First-principles data

Q: What does PBE+D3(BJ) give for Au3Bi2 in P-3m1?
A: The density of states within about 0.2 eV of the Fermi level is 0.495 states/eV per atom.

Task: estimate the PBE result for tetragonal Ti-Au-Li compound TiAuLi2 in P4/mmm, #123 (with the lattice vectors of TiAuCu2).
Answer: density of states within about 0.2 eV of the Fermi level 0.712 states/eV per atom, mean Fermi velocity 2.751 10⁵ m/s, spin polarisation near the Fermi level -1.82 % and largest spin moment on one atom 0.868 μB

Task: estimate the SCAN result for tetragonal Ca-Ag compound CaAg3 in I4/mmm, #139.
Answer: density of states within about 0.2 eV of the Fermi level 0.396 states/eV per atom and mean Fermi velocity 8.273 10⁵ m/s

Task: estimate the LDA result for rhombohedral Ta-Ru compound TaRu in R-3m, #166.
Answer: density of states within about 0.2 eV of the Fermi level 1.179 states/eV per atom and mean Fermi velocity 4.323 10⁵ m/s

Task: estimate the PBE result for Ba2FeWO6 in Fm-3m (+2% biaxial strain in the (001) plane).
Answer: density of states within about 0.2 eV of the Fermi level 0.251 states/eV per atom, spin polarisation near the Fermi level -100 % and largest spin moment on one atom 3.447 μB
Experiment gives unstrained Ba2FeWO6 (I4/m) an ordered moment of 3.49 μB (for Fe, 10 K, neutron powder diffraction).

Q: What does WC give for rock salt gallium(II) telluride in Fm-3m, #225 (at 4 gigapascals)?
A: The density of states within about 0.2 eV of the Fermi level is 0.357 states/eV per atom.

Q: What does r2SCAN+rVV10 give for tetragonal TaTeF2 in P4/mmm, #123?
A: The density of states within about 0.2 eV of the Fermi level is 0.535 states/eV per atom and the mean Fermi velocity is 4.837 10⁵ m/s.

Task: estimate the MS2 result for an ultrathin sheet of niobium(IV) selenide.
Answer: density of states within about 0.2 eV of the Fermi level 0.863 states/eV per atom

Task: estimate the AM05 result for monoclinic platinum nickel silicide PtNi3Si4 in Pm, #6.
Answer: density of states within about 0.2 eV of the Fermi level 0.280 states/eV per atom

Q: What does optB88-vdW give for trigonal WNbS3Se in P3m1, #156 (+1% biaxial strain parallel to (0001))?
A: The density of states within about 0.2 eV of the Fermi level is 0.463 states/eV per atom.

Task: estimate the r2SCAN+rVV10 result for tetragonal Mn-Ni-Zn compound MnNiZn2 in P4/mmm, #123.
Answer: density of states within about 0.2 eV of the Fermi level 0.540 states/eV per atom, mean Fermi velocity 4.647 10⁵ m/s, spin polarisation near the Fermi level -48.74 % and largest spin moment on one atom 3.177 μB

Task: estimate the PBEsol result for CeBC in I4mm.
Answer: density of states within about 0.2 eV of the Fermi level 1.048 states/eV per atom and mean Fermi velocity 2.120 10⁵ m/s